[PBEsol] B2 AuY (space group Pm-3m): cell volume per atom = 22 A^3/atom [experiment: volume = 22.54 Å³/atom (diffraction)]
[PBEsol] PdAgAl4 (space group R-3m), pressurized to 7.5 GPa: cell volume per atom = 17 A^3/atom
[PET-OMAD-S (machine-learned potential)] fluorite-type CoSi2 (space group Fm-3m): cell volume per atom = 12 A^3/atom [experiment: volume = 12.87 Å³/atom (diffraction)]
[PBE+D3(BJ)] AlB3N4 (space group Imm2): cell volume per atom = 10 A^3/atom
[LDA] W (space group Fm-3m): cell volume per atom = 16 A^3/atom [experiment: W (Im-3m): volume = 15.85 Å³/atom (298 K, diffraction)]
[PBE+D3(BJ)] Mo2SSe2Te (space group P3m1): cell volume per atom = 20 A^3/atom
[LDA] CdO (space group Fm-3m): cell volume per atom = 12 A^3/atom [experiment: volume = 12.95 Å³/atom (diffraction)]
[MACE-MPA-0 (machine-learned potential)] ordered Ga0.5Al0.5P (space group Pmc21): cell volume per atom = 21 A^3/atom
[MEAM (force field)] 2H-SiC: cell volume per atom = 10 A^3/atom [experiment: volume = 10.34 Å³/atom (diffraction)]
[PET-OMat-S (machine-learned potential)] CoNiAl2 (space group Pm), +1.6% biaxial strain in the (001) plane: cell volume per atom = 13 A^3/atom
[LDA] ordered Si0.5Ge0.25Sn0.25 (space group P3m1), +3% strain applied along the [11-20] axis: cell volume per atom = 24 A^3/atom
[PBEsol] PbSi3C2Ge2 (space group Cm): cell volume per atom = 18 A^3/atom
[PET-MAD-S 1.6 (machine-learned potential)] TiMo3N4 (space group P-6m2), biaxial ε∥ = +1%, (11-20) plane: cell volume per atom = 10 A^3/atom
[PBE] Cd2MgS2Se (space group P3m1): cell volume per atom = 26 A^3/atom
[revPBE+D3(BJ)] ordered Ge0.5Si0.5C (space group P-6m2), pressurized to 2 GPa: cell volume per atom = 13 A^3/atom
[MACE-MPA-0 (machine-learned potential)] Ga4Al4P3As5 (space group Pm): cell volume per atom = 23 A^3/atom